First-principles data

scheelite-type LuVO4 (space group I41/a) (+0.8% biaxial strain in the (001) plane) was studied in r2SCAN meta-GGA (remark: doubtful), where its hole effective mass mh* harmonically averaged over directions equals 2.161 mₑ.
Within r2SCAN meta-GGA, Ag7Al3 (space group C2/m) is found to have a cell volume per atom of 16.5 Å3/atom.
Within DFT (PBEsol), SiGe (space group P-6m2) is found to have a CBM effective mass of 0.31 mₑ.
Nb7Ru (space group Im-3m) (+4.5% [001] uniaxial strain) was studied in HSE06 hybrid DFT, where its D(E) averaged from about 0.2 eV below to about 0.2 eV above EF equals 0.877 states/eV per atom, its strain energy per atom equals 21.45 meV per atom and its uniaxial stress (tension positive) equals 9.525 GPa.
CaLaAlS4 (space group P21/m) was studied in DFT (PBEsol), where its CBM effective mass equals 0.54 mₑ.
Within DFT (PBEsol), 2H-YCuO2 (space group P63/mmc) is found to have an E_onset (α = 10 μm⁻¹) of 2.855 eV, an optical reflectance for 589 nm light of 18.82 %, an index of refraction at 589 nm of 2.532, a k (589 nm) of 0.000 and an index of refraction at 193 nm of 1.822.
Ge3S4Te2 (space group P3m1) was studied in PET-MAD-S 1.6 (machine-learned potential) (remark: doubtful: it includes the strain energy of another functional's geometry), where its formation enthalpy equals -0.12 eV/atom.
As measured, C12H16Cl4N2O6Pt (P-1) at ambient pressure has a volume of 11.36 Å³/atom (173 K, diffraction). Within PET-MAD-S 1.6+D3(BJ) (machine-learned potential), C12H16Cl4N2O6Pt (space group P-1) (P = 2 GPa) is found to have a cell volume per atom of 9.9 Å3/atom.
Al2SbP (space group I-42d) (at 0.5 GPa) was studied in DFT (PBEsol), where its calculated E_gap equals 0.66 eV.
Ba4N2HCl (space group R-3m) was studied in DFT (PBEsol), where its CBM effective mass equals 0.72 mₑ.
SbN9 (space group R-3) was studied in HSE06+D3, where its calculated E_gap equals 3.90 eV.
Within DFT (PBEsol), Pt2Ag3 (space group I4/mmm) is found to have a formation enthalpy of 0.03 eV/atom.
Sr2Ca2MgCdP4 (space group Cm) (-1% [100] uniaxial strain) was studied in r2SCAN meta-GGA, where its calculated lowest direct bandgap equals 1.731 eV.
Within HSE06 hybrid DFT, Ti6NiPt (space group Pm-3) is found to have a calculated E_gap of 0.00 eV.
PbZrO3 (space group P21/m) was studied in DFT (PBEsol), where its polycrystalline shear modulus in the Voigt-Reuss-Hill approximation equals 46.80 GPa, its E_Hill equals 121.9 GPa, its VRH Poisson's ratio equals 0.302, its speed of sound (longitudinal, polycrystalline) equals 4.433 km/s and its polycrystalline shear wave velocity equals 2.361 km/s.
Within r2SCAN meta-GGA, HfFe5 (space group F-43m) ((001) biaxial strain, ε∥ = +2%, ε⊥ = 0) is found to have a D(E) averaged from about 0.2 eV below to about 0.2 eV above EF of 0.358 states/eV per atom, a spin polarization near the Fermi level of -16.23 %, a largest local spin magnetic moment μ_spin of 3.075 μ_B, a mL (most magnetic element) of 0.045 μ_B, a strain energy per atom of 12.28 meV per atom and a mean in-plane normal stress in the tension-positive convention of 6.993 GPa.
Within optB86b-vdW+U+SOC, GdCoGe3 (space group I4mm) (at the lattice parameters of LaCoGe3) is found to have a net magnetic moment μ of 1.40 μB per atom.
Within r²SCAN+rVV10, NiPdIn2 (space group Pmm2) (+0.5% biaxial strain in the (001) plane) is found to have a cell volume per atom of 16.2 Å3/atom.
Within PET-OMAD-S (machine-learned potential), HfAu4 (space group I4/m) (remark: without LO-TO splitting) is found to have a highest phonon wavenumber at q = 0 (without LO–TO splitting) of 139 cm^-1.
Co4RuNiAl2 (space group Cmmm) was studied in MACE-MPA-0 (machine-learned potential), where its cell volume per atom equals 11.9 Å3/atom.
Within PET-OMat-S (machine-learned potential), MgNbNi2 (space group Fm-3m) (remark: without LO-TO splitting) is found to have a highest phonon wavenumber at q = 0 (without LO–TO splitting) of 314 cm^-1.
UCuAs2 (space group P4/nmm) was studied in HISS, where its calculated E_gap equals 0.00 eV.
Within DFT-LDA, Bi2PbO5 (space group Cmc21) (remark: doubtful) is found to have a hole effective mass mh* harmonically averaged over directions of 2.184 mₑ.
MgCd5Se2Te4 (space group P3m1) was studied in GAM, where its elastic constant C13 equals 19.46 GPa, its elastic constant C33 equals 57.78 GPa, its elastic constant C44 equals 10.88 GPa, its VRH Poisson's ratio equals 0.322, its speed of sound (longitudinal, polycrystalline) equals 3.159 km/s and its polycrystalline shear wave velocity equals 1.618 km/s.
Within r2SCAN meta-GGA, SrPb5Se6 (space group C2/m) (at the lattice parameters of SrCa5Se6) is found to have a calculated lowest direct bandgap of 0.985 eV.
Mn2SbBi (space group R-3m) was studied in optB88-vdW, where its net magnetic moment μ equals 1.94 μB per atom.
Sc2Pt2Al (space group Immm) (at the lattice parameters of Sc2Co2Al) was studied in PET-OMat-S (machine-learned potential), where its bulk modulus B0 equals 241 GPa.
Within TM, ScAgNiGa (space group P-6m2) (remark: doubtful: it includes the strain energy of another functional's geometry) is found to have an energy difference ΔE with respect to the P63mc phase of 7.19 meV per atom.
Experimentally, YAlO3 (perovskite, Pnma) has a formation enthalpy of -1813.4 kJ/mol, or -3.7589 eV/atom (298 K). YAlO3 (space group R-3c) was studied in DFT (PBEsol), where its formation enthalpy equals -3.45 eV/atom.
Np2Te5 (space group P42/nmc) was studied in r2SCAN meta-GGA (remark: doubtful: the k-mesh, or the interpolation on it, may be too coarse), where its net magnetic moment μ equals 0.92 μB per atom.
Within MS-B86bl, Hf2PtSe4Te2 (space group Cm) is found to have a hole effective mass mh* harmonically averaged over directions of 0.364 mₑ.
AgCuZnGeTe4 (space group I-4) ((001) biaxial strain, ε = +1%) was studied in r2SCAN meta-GGA, where its unit cell dimension a equals 6.190 Å, its c-axis lattice parameter equals 12.13 Å, its crystallographic density Dx equals 5.858 g/cc, its mean distance to the closest neighbouring atom equals 2.611 Å, its minimum first-shell distance around Cu equals 2.558 Å and its longest Cu–X distance (X = first-shell neighbor) equals 2.558 Å.